VNbS4 (010) surface [Cmmm], 8.3 Å thin film
functional: DFT (PBE)
DOS within ~0.2 eV of EF: 0.677 states/eV per atom

TaNbC [P3m1], (11-20) surface, 4.7 Å film
functional: DFT (PBE)
surface energy: 3.17 J m-2

NbVO5 [Cm]
functional: r²SCAN+rVV10
volume per atom: 13.0 Å^3/atom

LiAlSe2 [I-42d]
functional: DFT (PBEsol)
computed energy gap: 2.91 eV
experiment: LiAlSe2 (Pna21): band gap 3.6 eV (powder, optical band gap)

MoSeTe [P-6m2], Mo-site Bi (next to 6 Se), 1 in every 8 substituted
functional: DFT-LDA
remark: doubtful
total spin moment per cell: 0.000 Bohr magnetons
maximum local spin moment: 0.000 Bohr magnetons

NbWS4 [Cm], ultrathin sheet, 2-layer-thick film
functional: PBE+D3(BJ)
cleavage energy Ecl: 0.65 J m-2

hcp Ni [P63/mmc], (10-10) surface, 4.2 Å film
functional: vdW-DF-cx
DOS within ~0.2 eV of EF: 2.019 states/eV per atom
spin polarisation of the electronic states near the Fermi level: -82.00 %
maximum local spin moment: 0.691 Bohr magnetons

YScInN3, film with its surfaces parallel to the (010) planes, thickness: approx. 7 Å, indexing: ordered cell, substitution: Al for outermost Y
functional: DFT (PBE)
VBM depth below vacuum: 4.68 eV

Zn3STe2 (010) surface [Cm], 18.9 Å thin film
functional: Stillinger-Weber (force field)
surface energy: 0.82 J m-2

ZrCuSi2 [P4/nmm], Si-site In (4-fold site), 1 in every 16 substituted
functional: DFT (PBEsol)
DOS within ~0.4 eV of EF: 0.388 states/eV per atom

3R-WS2, ultrathin sheet, 2-layer-thick film
functional: r²SCAN+rVV10
remark: doubtful
electron affinity: 3.89 eV

LaTaO4 (100) surface [I-4m2], 8.0 Å thin film
functional: r2SCAN meta-GGA
VBM depth below vacuum: 6.12 eV

YRu3AlSi [P-6m2], neutral Ru-on-Al antisite, relative to the pure elements, supercell of 36 atoms
functional: DFT (PBE)
remark: doubtful: it includes the strain energy of another functional's geometry
E_f: 2.08 eV

ordered LiTa0.5Nb0.5O3 [R3], neutral Nb vacancy, relative to the pure elements, supercell of 40 atoms
functional: PET-OMat-S (machine-learned potential)
E_f: 16.44 eV

ZrPI [P3m1], ultrathin sheet, 2-layer-thick film
functional: AM05
remark: doubtful
VBM depth below vacuum: 6.26 eV

ordered Sc0.5Al0.25Ga0.25N [Cm]
functional: DFT (PBEsol)
electron band mass: 0.40 m0